| formula | space group | experiment | functional | result |
|---|---|---|---|---|
| CsNa2BO3 | Pmmn | - | HSE | calculated direct gap Eg^dir 5.40 eV |
| NaLiCr₂S₄ | Imma, No. 74 | - | GGA-PBE | magnetic moment per atom 0.75 Bohr magnetons per atom |
| Gd₄Ag₁₅In₅ | R3m, No. 160 | - | r²SCAN | formation energy from the elements -0.22 eV per atom |
| Li₂Al₂SiTe₆ | Cc, No. 9 | - | r2SCANh | magnetic moment per atom 0.00 Bohr magnetons per atom |
| rhombohedral SbI₃ | R3̄, No. 148 | formation enthalpy -23 kcal/mol (BiI3 type, 298 K) | rev-vdW-DF2 | formation energy from the elements -0.33 eV per atom |
| Rb2NiO2 | I4/mmm | - | GGA-PBE | formation energy from the elements -1.13 eV per atom |
| NiBe₈B | R3m, No. 160 | - | r²SCAN | theoretical density 3.02 g cm⁻³; E_coh 4.09 eV per atom; DOS(EF) 0.18 per eV per atom |
| MgMo₂O₇ | R3̄m, No. 166 | - | r2SCAN+U | formation energy from the elements -2.18 eV per atom |
| delafossite CuTaN₂ | - | band gap 1.5 eV (delafossite, powder, diffuse reflectance) | r2SCAN+rVV10 | calculated bandgap energy 0.71 eV |
| LiSr₂PdH₅ | P4/mmm, No. 123 | - | HSE | formation energy from the elements -0.45 eV per atom |
| PbBrCl | Pnma, No. 62 | - | G0W0@r2SCAN (with r2SCAN's spin-orbit coupling added) | calculated Eg^dir (G0W0+SOC) 4.60 eV; calculated offset of the smallest direct gap above the band gap in G0W0 with SOC 0.20 eV |
| La₂Hf₂Ta₂N₅ | R3m, No. 160 | - | r²SCAN | mean atomic volume 13.9 Å3/atom |